Calculated properties

orthorhombic HgInGaSe$_{4}$ (Aem2), 2 GPa by PBEsol => volume 25.2 Å³ per atom
Pt2PdNiSi4 (Pm), -2% biaxial strain in the (100) plane by MACE-MPA-0 (machine-learned potential) => volume 14.1 Å³ per atom
orthorhombic MoVP$_{2}$ (Imm2), same cell size and shape as NbVP$_{2}$ by SCAN => density of states within about 0.2 eV of the Fermi level 0.543 states/eV per atom, mean Fermi velocity 3.615 10⁵ m/s
rhombohedral CaAl$_{2}$ZrO$_{6}$ (R32), 4.5 GPa by MACE-MPA-0+D3(BJ) (machine-learned potential) => volume 9.7 Å³ per atom
triclinic La$_{4}$Ti$_{2}$VO$_{12}$ (P$\bar{1}$) by PBE+U => largest spin moment on one atom 0.980 μB
orthorhombic Ag$_{2}$ClBr (Imma) by PET-MAD-S 1.6 (machine-learned potential) => volume 22.9 Å³ per atom
rocksalt magnesium oxide by HSE06 => theoretical smallest direct gap 6.500 eV; vs expt.: band gap = 7.7 eV (approximate)
CoMnV2O7 (C2), +3% uniaxial strain along [010], other dimensions held by PBEsol => magnetic moment 0.72 μB per atom
tetragonal NbRu$_{2}$Co (P4/mmm) by r2SCAN => bulk modulus 273 GPa
tetragonal FePt$_{2}$Co (P4/mmm) by EAM (force field) (remark: without LO-TO splitting) => highest zone-center phonon 240 cm⁻¹
orthorhombic FeCoPdRh (Pmmm) by PBEsol => density 10.56 g/cm³, mean distance to the nearest neighbour 2.604 Å, lattice constant a 3.612 Å, lattice constant b 3.751 Å, lattice constant c 3.760 Å, mean distance from the Rh site to its 12 nearest neighbours 2.622 Å
TaCr2 (Fd-3m) by r2SCAN => density of states within about 0.2 eV of the Fermi level 0.853 states/eV per atom
B20 manganese monosilicide (P2$_{1}$3) by PBEsol => lattice constant a 4.472 Å, density 6.168 g/cm³, mean distance to the nearest neighbour 2.260 Å; vs expt.: a = 4.56 Å (B20, 298 K), density = 5.98 g/cm³ (cubic)
rhombohedral AlBN$_{2}$ (R3m), under biaxial strain of +1% in the (0001) plane by PBE0@PBE => theoretical smallest direct gap 6.034 eV
hexagonal Hf$_{3}$Ru$_{3}$As$_{2}$P (P$\bar{6}$) by PET-MAD-S 1.6 (machine-learned potential) => elastic constant C44 75.62 GPa
cubic gallium nitride, under biaxial strain of +1.6% in the (001) plane by PBEsol => density 6.033 g/cm³, mean distance to the nearest neighbour 1.957 Å, shortest distance from Ga to its first shell of neighbours 1.957 Å, longest distance from Ga to its first shell of neighbours 1.957 Å, strain normal to the (001) plane -1.777 %; vs expt.: unstrained GaN (zincblende, F-43m): density = 6.095 g/cm³
Co8Si3Ge (Pm), no spin by r2SCAN => density of states within about 0.4 eV of the Fermi level 0.889 states/eV per atom
trigonal Ga$_{5}$AlAs$_{6}$ (P3m1) by PBEsol => electron effective mass 0.04 electron masses
orthorhombic TeSnO$_{4}$ (Cmmm) by PBEsol => density 6.407 g/cm³, mean distance to the nearest neighbour 2.100 Å, lattice constant a 6.967 Å, lattice constant b 6.982 Å, lattice constant c 3.307 Å, mean distance from the Sn site to its 6 nearest neighbours 2.095 Å
SrHfO3 (Pm-3m), on the lattice of SrTiO3 by HSEsol => theoretical band gap 5.46 eV; vs expt.: unstrained SrHfO3 (cubic perovskite, Pm-3m): band gap = 6.1 eV
cubic Li$_{2}$RhAl (F$\bar{4}$3m), +3.6% [110] uniaxial strain by MACE-MPA-0 (machine-learned potential) => volume 13.8 Å³ per atom; vs expt.: unstrained Li2RhAl (F-43m): volume = 13.57 Å³/atom (diffraction)
layered lithium cobalt oxide by PBE => theoretical smallest direct gap 1.061 eV
orthorhombic SiGe (Pmma), under biaxial strain of -2.4% in the (100) plane by PW91 => theoretical smallest direct gap 0.187 eV
ScAlO3 (R3c) by GW (G0W0 from PBE) => theoretical band gap 7.32 eV